DFT results

Formula	Symmetry	System	Method	Remark	Result	lab value
Ta₄SiSe₈	F-43m	-	LDA	-	density of states N(E) averaged over approximately E_F ± 0.4 eV 0.600 states/eV per atom	-
Sc6ZnSb2	P-62m	Hf substituting for Sc (12-fold site), 16.7% Hf	N12-SX	-	density of states N(E) averaged over approximately E_F ± 0.4 eV 0.778 states/eV per atom	-
LaMn₄Se₈	R-3m	neutral Mn vacancy (VMn) (site 2 of 2), 26 atoms/cell	GGA-PBEsol	-	density of states N(E) averaged over approximately E_F ± 0.4 eV 0.658 states/eV per atom; spin polarization around the Fermi energy -21.11 %; cell spin magnetic moment 16.81 μB; largest local spin magnetic moment μ_spin 2.581 μB	-
RhCoP	P4/nmm	neutral P-on-Co antisite, 24-atom cell	HSE03	-	density of states N(E) averaged over approximately E_F ± 0.4 eV 0.322 states/eV per atom	-
VMo₇	R-3m	neutral antisite vanadium on the Mo sublattice (site 2 of 3), 32 atoms/cell	HSE	-	density of states N(E) averaged over approximately E_F ± 0.4 eV 0.411 states/eV per atom	-
Fe4Co3Ni	Pmmm	neutral Co-on-Ni antisite, 32-atom cell	r²SCAN	-	density of states N(E) averaged over approximately E_F ± 0.4 eV 0.610 states/eV per atom; spin polarization around the Fermi energy -55.88 %; cell spin magnetic moment 74.41 μB; largest local spin magnetic moment μ_spin 3.119 μB	-
Ni₅Si₃	P6₃/mcm	neutral Si vacancy (VSi), 32 atoms/cell	r²SCAN	doubtful: the average over energy may be far from the value at the Fermi level itself, and can even change the other way	density of states N(E) averaged over approximately E_F ± 0.4 eV 0.384 states/eV per atom	-
SrAgCuSi₂	I-4m2	-	r2SCAN+SOC	-	density of states N(E) averaged over approximately E_F ± 0.4 eV 0.308 states/eV per atom	-
PdCrO₄	I4₁md	vanadium on the Cr site, sublattice concentration 1/4	HSE	-	density of states N(E) averaged over approximately E_F ± 0.4 eV 0.015 states/eV per atom; cell spin magnetic moment 7 μB; largest local spin magnetic moment μ_spin 2.451 μB	-
Nb₂W₂CN₃	P3m1	Ti on the Nb site (TiNb) (site 1 of 4), doped with 8.33% titanium	r²SCAN	-	density of states N(E) averaged over approximately E_F ± 0.4 eV 0.237 states/eV per atom	-
Sc₄SiTe₃	I4/mmm	-	HISS	-	density of states N(E) averaged over approximately E_F ± 0.4 eV 0.338 states/eV per atom	-
L21 TaCo₂Al	-	-	LDA	-	density of states N(E) averaged over approximately E_F ± 0.4 eV 0.799 states/eV per atom; spin polarization around the Fermi energy -6.07 %; largest local spin magnetic moment μ_spin 0.662 μB	ordered moment = 0.75 μB (for Co)
BaPt₃	C2/m	-	BEEF-vdW	-	density of states N(E) averaged over approximately E_F ± 0.4 eV 0.576 states/eV per atom	-
Pd₅S₂	P-1	neutral Pd vacancy (VPd) (4-fold site), 28 atoms/cell	GGA-PBEsol	-	density of states N(E) averaged over approximately E_F ± 0.4 eV 0.614 states/eV per atom	-
Hf2NbPd9	P4/mmm	-	GGA-PBEsol	-	density of states N(E) averaged over approximately E_F ± 0.4 eV 0.747 states/eV per atom	-
CoNiCu₂	P3m1	Pd on the Co site (PdCo), doped with 25% palladium	r²SCAN	-	density of states N(E) averaged over approximately E_F ± 0.4 eV 0.719 states/eV per atom; spin polarization around the Fermi energy -51.81 %; cell spin magnetic moment 8.035 μB; largest local spin magnetic moment μ_spin 2.014 μB	-
Ga₈N₃P₃Sb₂	Pm	neutral Ga vacancy (VGa) (site 2 of 8), 32 atoms/cell	GGA-PBEsol	-	density of states N(E) averaged over approximately E_F ± 0.4 eV 0.139 states/eV per atom	-
Al₈C₃N₄	R-3m	Cl on the N site (ClN) (site 2 of 2), sublattice concentration 1/12	HLE17	-	density of states N(E) averaged over approximately E_F ± 0.4 eV 0.103 states/eV per atom	-
Co3Sn4	R-3m	neutral Co vacancy (next to 1 Co and 7 Sn), 28-atom cell	r²SCAN	-	density of states N(E) averaged over approximately E_F ± 0.4 eV 0.532 states/eV per atom; spin polarization around the Fermi energy -28.05 %; cell spin magnetic moment 8.449 μB; largest local spin magnetic moment μ_spin 1.373 μB	-
Ba₂TiRuO₆	I4/mmm	La on the Ba site (LaBa), sublattice concentration 1/6	GGA-PBEsol	-	density of states N(E) averaged over approximately E_F ± 0.4 eV 0.322 states/eV per atom; spin polarization around the Fermi energy -47.25 %; cell spin magnetic moment 4.991 μB; largest local spin magnetic moment μ_spin 0.988 μB	-
Sn₂S₂TeSe	Pmc2₁	-	rev-vdW-DF2	-	density of states N(E) averaged over approximately E_F ± 0.4 eV 0.212 states/eV per atom; energy relative to the composition-weighted average of SnSSe and SnSTe in their Pmc21 forms 13.51 meV/atom	-
Hf₄Zr₄Mo₃WIr₄	P-43m	-	r2SCAN-L	-	density of states N(E) averaged over approximately E_F ± 0.4 eV 0.821 states/eV per atom; energy relative to the composition-weighted average of HfZrMoIr and HfZrWIr in their F-43m forms 0.273 meV/atom	-
Sc₃P	Pnma	-	LDA	-	density of states N(E) averaged over approximately E_F ± 0.4 eV 1.147 states/eV per atom	-
CaIrB	C2/m	Sr on the Ca site (SrCa), sublattice concentration 1/12	r²SCAN	-	density of states N(E) averaged over approximately E_F ± 0.4 eV 0.278 states/eV per atom	-